DFT results

When LaBiIn2O6 in P-3m1 is calculated with PBEsol0, the theoretical E$_g$ (direct) is 4.339 eV.
We ran DFT-LDA on rock-salt CsBr in Fm-3m and found that its theoretical E$_g$ (direct) is 4.237 eV. Measurements on CsBr (Pm-3m) find a band gap of 7.18 eV.
When tetragonal Zr$_2$BaSrO$_6$ in P4/mmm, No. 123 is calculated with GGA-PBEsol, the theoretical E$_g$ (direct) is 3.195 eV.
We ran r²SCAN on rhombohedral WSTe in R3m, No. 160 (+0.75% shear strain between [0001] and [1-100]) and found that its theoretical E$_g$ (direct) is 1.765 eV.
When Sr3ReH7 in P63/mmc (-3% uniaxial strain along [0001]) is calculated with HSE06@PBE, the theoretical E$_g$ (direct) is 1.840 eV.
We ran GGA-PBE on trigonal PbCd$_5$S$_5$Se in P3m1, No. 156 (at 0.5 GPa) and found that its theoretical E$_g$ (direct) is 0.822 eV.
We ran PBE+D3(BJ) on trigonal silver bismuth diselenide in P3m1, No. 156 and found that its theoretical E$_g$ (direct) is 1.102 eV.
We ran GGA-PBEsol on orthorhombic CrMoLi$_4$O$_8$ in Amm2, No. 38 (-2.4% uniaxial strain along [010]) and found that its theoretical E$_g$ (direct) is 2.814 eV.
When monoclinic aluminum orthoniobate in P2$_1$/c, No. 14 is calculated with HSE06@PBE, the theoretical E$_g$ (direct) is 4.241 eV.
When rhombohedral AgNb$_2$LiO$_6$ in R32, No. 155 (-1% uniaxial strain along [0001]) is calculated with HSE06@PBE, the theoretical E$_g$ (direct) is 3.407 eV.
We ran HSE06@PBE on orthorhombic indium oxide fluoride in Fddd, No. 70 (+4.5% shear strain between [100] and [010]) and found that its theoretical E$_g$ (direct) is 2.984 eV.
When Zn2SSe in P-4m2 (-2.4% biaxial strain in the (001) plane, other dimensions held) is calculated with HSE06@PBE, the theoretical E$_g$ (direct) is 2.920 eV.
When rhombohedral Sn$_2$ZnCdO$_6$ in R3, No. 146 (on the lattice of CdZnGe2O6) is calculated with HSE06@PBE, the theoretical E$_g$ (direct) is 3.812 eV.
We ran DFT-LDA on monoclinic GaAlO$_3$ in Cm, No. 8 and found that its theoretical E$_g$ (direct) is 3.394 eV. As measured, GaAlO3 (alloy, R-3c) has a band gap of 6.45 eV (film, XPS energy-loss onset).
We ran r2SCAN+D3(BJ) on monoclinic gallium monoselenide in C2/m, No. 12 and found that its theoretical E$_g$ (direct) is 1.874 eV. Measurements on GaSe (ε, P-6m2) find a smallest direct gap of 2.13 eV (single crystal, 4.2 K, magneto-optical absorption).
We ran GW (G₀W₀@PBEsol) on HfZr3O8 in P-42m (-1% biaxial strain in the (110) plane) and found that its theoretical E$_g$ (direct) is 5.838 eV.
When rorisite (CaFCl) is calculated with GGA-PBEsol, the theoretical E$_g$ (direct) is 5.517 eV.
When BiScSe2Te in R3m (on the lattice of BiGaSe2Te) is calculated with LAK, the theoretical E$_g$ (direct) is 0.915 eV.
We ran DFT-LDA on tetragonal Hf$_2$Y$_2$O$_5$Se$_2$ in I4/mmm, No. 139 (at 4 GPa) and found that its theoretical E$_g$ (direct) is 1.893 eV.
When zinc-blende BP in F-43m (+3% uniaxial strain along [111], other dimensions held) is calculated with GW (G₀W₀@PBE), the theoretical E$_g$ (direct) is 3.803 eV. When BP (F-43m) is measured, the smallest direct gap is 4.25 eV (film, photo- and electroreflectance).
We ran GGA-PBEsol on Na2GeO3 in Cmc21 (+1.5% biaxial strain in the (001) plane) and found that its theoretical E$_g$ (direct) is 3.269 eV.
When tetragonal Hf$_2$SrBaO$_6$ in P4/mmm, No. 123 is calculated with HSE06@PBE, the theoretical E$_g$ (direct) is 5.679 eV.
When M-type lutetium orthotantalate is calculated with HSE06@PBE, the theoretical E$_g$ (direct) is 6.096 eV.
When orthorhombic SnAg$_2$BaS$_4$ in I222, No. 23 is calculated with revPBE, the theoretical E$_g$ (direct) is 1.106 eV.